Formula & Space group & Case & experimental value & Theory & Remark & Result \\
\hline
monoclinic RuRh$_2$Co$_2$Al$_5$ & P2/m & - & - & r²SCAN & - & density 7.451 g/cc; average nearest-neighbor distance ⟨d$_{NN}$⟩ 2.498 Å; length of lattice vector a 6.509 Å; cell length b 2.938 Å; unit-cell parameter c 6.522 Å; lattice angle β of the conventional cell 90.11 degrees \\
AgC2S2O6F6 & P-1 & - & - & LDA & doubtful: it includes the strain energy of another functional's geometry & formation enthalpy -1.4 eV per atom \\
A15 Nb$_3$Ga & - & - & volume = 17.21 Å³/atom (diffraction) & MS-PBEl & - & V/N 17 Å³/atom \\
rhombohedral GaAl$_6$PAs$_6$ & R3m & neutral As-on-Al antisite defect (site 3 of 6), 42-atom cell, from the pure elements & - & OFR2 & doubtful: it includes the strain energy of another functional's geometry & defect formation enthalpy ΔH$_f$ 2.5 eV \\
Y6PAs5 & C2/m & neutral As vacancy (site 1 of 3), 36-atom cell & - & r²SCAN+D3(BJ)-ATM & - & density of states N(E) averaged over approximately E$_F$ ± 0.4 eV 0.177 states/eV per atom \\
tetragonal In$_9$SnBi$_2$ & P4/mmm & neutral Sn-on-Bi antisite defect, 24-atom cell, from the pure elements & - & HSE & doubtful: it includes the strain energy of another functional's geometry & defect formation enthalpy ΔH$_f$ 0.1 eV \\
(11$\bar{2}$0)-oriented hexagonal CoPdNi$_2$ surface & P$\bar{6}$m2 & 6.4 Å film & - & vdW-DF-C09 & - & E$_{vac}$ − E$_F$ 4.4 eV \\
(010)-oriented monoclinic In$_5$P$_4$Sb surface & Cm & 6.4 Å film & - & HSE & - & conduction band minimum below the vacuum level 4.3 eV \\
orthorhombic CaGeO$_3$ perovskite & - & Pb incorporated on the Ge sublattice, 1 in 8 & - & r²SCAN+rVV10 & - & substitution energy E$_{sub}$ 3.7 eV \\
MnAg3S4 & I-42m & (100) surface, 5.6 Å film & - & LDA & - & ionization energy 5.3 eV \\
rhombohedral Cd$_5$S$_2$Se$_3$ & R3m & - & - & HSE & - & calculated band gap E$_g$ 1.5 eV \\
Zr2NiAu3Al2 & P3m1 & Ti substituting for Zr (next to 6 Al, 7 Au and 1 Ni), 12.5% Ti & - & LDA & - & density of states N(E) averaged over approximately E$_F$ ± 0.4 eV 0.511 states/eV per atom \\
alpha-RbN$_3$ & - & - & bulk modulus = 24 GPa & GGA-PBEsol & - & incompressibility 20 GPa \\
LuSb5TeO12 & P1 & - & - & MACE-MPA-0+D3(BJ) (machine-learned potential) & - & highest zone-center phonon frequency of the computed cell 675.6 1/cm; E$_{mix}$ (ref. Sb$_6$TeO$_{12}$ and Lu$_6$TeO$_{12}$, both R$\bar{3}$) 25.04 meV atom⁻¹ \\
monoclinic PdNi$_3$ & C2/m & - & - & r²SCAN & without LO-TO splitting & highest Γ-point phonon frequency 276 1/cm \\
TiPt4S10 & P-3m1 & neutral S vacancy (site 4 of 5), 45-atom cell & - & GFN1-xTB (tight binding) & - & calculated E$_{LUMO}$ − E$_{HOMO}$ 0.046 eV \\